Simulation summary

crystal  space group  system  functional  result  observed
monoclinic CdCuV2O7  C2  -  DFT-LDA  magnetic moment 0.09 μ_B/atom  -
NbTi2O6  C222  -  DFT (PBEsol)  magnetic moment 0.09 μ_B/atom  -
Fe2PtNi  Pmmm  -  EAM (force field)  min. optical phonon freq. at Γ (imag. as negative) 93.07 cm^-1  -
Pb2MoO5  C2/m  +2% uniaxial strain along [010]  r2SCAN meta-GGA  volume per atom 17.6 A^3/atom  unstrained Pb2MoO5 (C2/m): volume 17.19 Å³/atom (293 K, diffraction)